DFT results

Q: What does SevenNet-0 (machine-learned potential) give for BaSrHf2O6 (space group P4/mmm) (-2% uniaxial strain along [010])?
A: The volume is 14.4 Å³/atom.

Q: What does SevenNet-l3i5 (machine-learned potential) give for WMo3 (space group P2/m) (-2.4% uniaxial strain along [001])?
A: The volume is 15.9 Å³/atom.

Task: estimate the PET-OMat-S (machine-learned potential) result for trigonal B2NAs (space group P3m1).
Answer: volume 9.9 Å³/atom

Task: estimate the SevenNet-l3i5+D3(BJ) (machine-learned potential) result for hexagonal mercury sulfide (space group P63mc) (biaxially strained by -1% in the (10-10) plane).
Answer: volume 25.9 Å³/atom
As measured, unstrained HgS (F-43m) has a volume of 25.05 Å³/atom (diffraction).

Task: estimate the PBE+D3(BJ) result for Zn2CdPb (space group F-43m).
Answer: volume 21.4 Å³/atom

Q: What does DFT-PBEsol give for tetragonal Co2NF (space group P-4m2) (5 GPa)?
A: The volume is 9.7 Å³/atom.

Task: estimate the DFT-PBE result for wurtzite gallium nitride (space group P63mc) (uniaxial strain ∥ [0001]: -2%).
Answer: volume 11.8 Å³/atom
As measured, unstrained GaN (P63mc) has a volume of 11.52 Å³/atom (diffraction).

Q: What does DFT-PBEsol give for monoclinic ZrTa4C5 (space group C2/m) (biaxially strained by +1.6% in the (001) plane)?
A: The volume is 11.5 Å³/atom.

Q: What does PET-MAD-S 1.6 (machine-learned potential) give for monoclinic NiCu4 (space group C2/m) (biaxially strained by +1% in the (100) plane)?
A: The volume is 11.3 Å³/atom.

Q: What does PBE+D3+SOC give for rhombohedral CdHgTe2 (space group R3m)?
A: The volume is 34.2 Å³/atom.

Q: What does DFT-PBEsol give for rhombohedral In2GaAlS6 (space group R3)?
A: The volume is 19.6 Å³/atom.

Q: What does PET-MAD-S 1.6 (machine-learned potential) give for orthorhombic RuCuAl2 (space group Cmmm)?
A: The volume is 13.0 Å³/atom.

Task: estimate the PET-OMAD-S (machine-learned potential) result for Ta3VS10 (space group Pm) (at 5 GPa).
Answer: volume 21.3 Å³/atom

Q: What does MACE-MPA-0 (machine-learned potential) give for Pb2ZrTiO6 (space group R3m)?
A: The volume is 14.1 Å³/atom.

Task: estimate the DFT-PBEsol result for cubic Fe3NiSi (space group P213) (biaxially strained by +3.6% in the (001) plane).
Answer: volume 11.3 Å³/atom

Task: estimate the PET-OMat-S (machine-learned potential) result for trigonal Sn2CGe (space group P3m1).
Answer: volume 21.4 Å³/atom

Q: What does DFT-r2SCAN give for PtAuSn8 (space group C222)?
A: The volume is 24.8 Å³/atom.

Task: estimate the GFN1-xTB (tight binding) result for rutile TiO2 (space group P42/mnm) (-3% biaxial strain in the (001) plane).
Answer: volume 8.9 Å³/atom
Experimentally, unstrained TiO2 (P42/mnm) has a volume of 10.38 Å³/atom (diffraction).

Q: What does PET-OMat-S (machine-learned potential) give for tetragonal Li2MnFeO4 (space group I-4m2)?
A: The volume is 9.3 Å³/atom.

Q: What does PET-MAD-S 1.6 (machine-learned potential) give for orthorhombic SnSi2O6 (space group C222)?
A: The volume is 16.2 Å³/atom.

Q: What does MACE-MPA-0 (machine-learned potential) give for rhombohedral iron(III) oxide (space group R-3c) (biaxially strained by +1% in the (10-10) plane)?
A: The volume is 11.0 Å³/atom.
In experiments on unstrained Fe2O3 (C2/c), the volume is 10.07 Å³/atom (293 K, diffraction).

Task: estimate the PW91 result for SrAl2Si2 (space group P-3m1).
Answer: volume 22.8 Å³/atom

Q: What does MACE-MPA-0 (machine-learned potential) give for Mo4AlS8 (space group F-43m) (-1.5% biaxial strain in the (001) plane)?
A: The volume is 17.8 Å³/atom.
As measured, unstrained Mo4AlS8 (F-43m) has a volume of 17.65 Å³/atom (diffraction).

Task: estimate the PBE+D3(BJ) result for rhombohedral molybdenum disulphide.
Answer: volume 17.2 Å³/atom
As measured, it has a volume of 17.61 Å³/atom (diffraction).

Task: estimate the DFT (LDA) result for GaAlP2 (space group R3m).
Answer: volume 19.9 Å³/atom

Q: What does DFT-PBE give for trigonal SrMg2N2 (space group P-3m1) (biaxially strained by -2.4% in the (0001) plane)?
A: The volume is 14.2 Å³/atom.

Task: estimate the PET-MAD-S 1.6+D3(BJ) (machine-learned potential) result for tetragonal BaCaTi2O6 (space group P4/mmm) (biaxially strained by +0.75% in the (001) plane).
Answer: volume 12.1 Å³/atom

Task: estimate the DFT-PBEsol result for tetragonal cesium tetrabromopalladate(II) (space group P4/mmm).
Answer: volume 40.8 Å³/atom

Task: estimate the DFT-r2SCAN result for cubic LiLu2Pt (space group Fm-3m).
Answer: volume 20.1 Å³/atom

Task: estimate the DFT-PBEsol result for monoclinic Ge3Si3N8 (space group Pm).
Answer: volume 11.4 Å³/atom

Q: What does DFT-PBE give for Heusler TiRu2Al?
A: The volume is 14.2 Å³/atom.

Task: estimate the PET-MAD-S 1.6+D3(BJ) (machine-learned potential) result for cubic thoria (space group Fm-3m).
Answer: volume 14.5 Å³/atom
Experimentally, it has a volume of 14.63 Å³/atom (diffraction).